H4B2O4 (space group P21/c); DFT (LDA); lattice parameter along the a axis 6.897 Å; b 7.401 Å; length of lattice vector c 6.819 Å; ∠(a, c) 114.80 degrees
cubic nickel oxide; vdW-DF2; lattice parameter along the a axis 4.303 Å [measured: a = 4.168 Å (298 K)]
BaHo₂ZnO₅ (space group Pnma); DFT (LDA); lattice parameter along the a axis 12.071 Å; b 5.591 Å; length of lattice vector c 6.908 Å [measured: a = 12.342, b = 5.712, c = 7.071 Å (diffraction, on the paper's own axes)]
rock-salt LaS (space group Fm-3m); revTPSS; lattice parameter along the a axis 5.863 Å [measured: a = 5.852 Å (fcc)]
Pb₂V₂O₅(SeO₃)₂ (space group P1̄); HSE06+D3; lattice parameter along the a axis 6.783 Å; b 7.136 Å; length of lattice vector c 9.766 Å; interaxial angle alpha 96.98 degrees; ∠(a, c) 93.09 degrees; angle between the a and b axes 95.61 degrees
bismuth zinc oxyborate (space group Pba2); DFT (PBE); lattice parameter along the a axis 10.956 Å; b 11.140 Å; length of lattice vector c 4.952 Å [measured: a = 10.823, b = 11.016, c = 4.884 Å (293 K, diffraction, on the paper's own axes)]
C40 TaSi2 (space group P6422); revTPSS; lattice parameter along the a axis 4.749 Å; length of lattice vector c 6.556 Å [measured: a = 4.773, c = 6.552 Å (CrSi2 type)]
O'3-sodium nickel oxide (space group C2/m); BEEF-vdW; lattice parameter along the a axis 5.524 Å; b 2.873 Å; length of lattice vector c 5.652 Å; ∠(a, c) 111.69 degrees [measured: a = 5.319, b = 2.845, c = 5.583 Å (Rietveld refinement of powder X-ray and neutron diffraction, on the paper's own axes)]
wurtzite magnesium telluride; HSEsol; lattice parameter along the a axis 4.555 Å; length of lattice vector c 7.372 Å [measured: a = 4.54, c = 7.395 Å]
NbPt₃ (space group P2₁/m); DFT (PBEsol); lattice parameter along the a axis 4.871 Å; b 5.538 Å; length of lattice vector c 9.283 Å; ∠(a, c) 100.70 degrees [measured: b = 5.537 Å (on the paper's own axes)]
NdN (space group Fm-3m); optB86b-vdW; lattice parameter along the a axis 5.137 Å [measured: a = 5.15 Å (NaCl type)]
SrAl2O4 (space group P21); PBE+D3; lattice parameter along the a axis 5.182 Å; b 8.825 Å; length of lattice vector c 8.440 Å; ∠(a, c) 93.57 degrees [measured: a = 8.447, b = 8.816, c = 5.163 Å (diffraction, on the paper's own axes)]
tetraindium tritelluride (space group Pnnm); DFT (r2SCAN); lattice parameter along the a axis 12.963 Å; b 16.065 Å [measured: a = 12.756, b = 15.63, c = 4.441 Å (diffraction, on the paper's own axes)]
monoclinic silver orthovanadate; B3LYP; lattice parameter along the a axis 11.143 Å; b 5.147 Å; length of lattice vector c 10.341 Å; ∠(a, c) 118.18 degrees [measured: a = 10.176, b = 4.978, c = 10.214 Å (single crystal, 100 K, single-crystal X-ray diffraction, on the paper's own axes)]
monoclinic cesium dihydrogen phosphate (space group P2₁/m); DFT (r2SCAN); lattice parameter along the a axis 4.916 Å; b 6.296 Å; length of lattice vector c 7.907 Å; ∠(a, c) 108.39 degrees [measured: a = 7.907, b = 6.388, c = 4.888 Å (monoclinic, paraelectric room-temperature phase, 300 K, powder X-ray diffraction, on the paper's own axes)]
B1 yttrium nitride; revTPSS; lattice parameter along the a axis 4.897 Å [measured: a = 4.88 Å (X-ray diffraction)]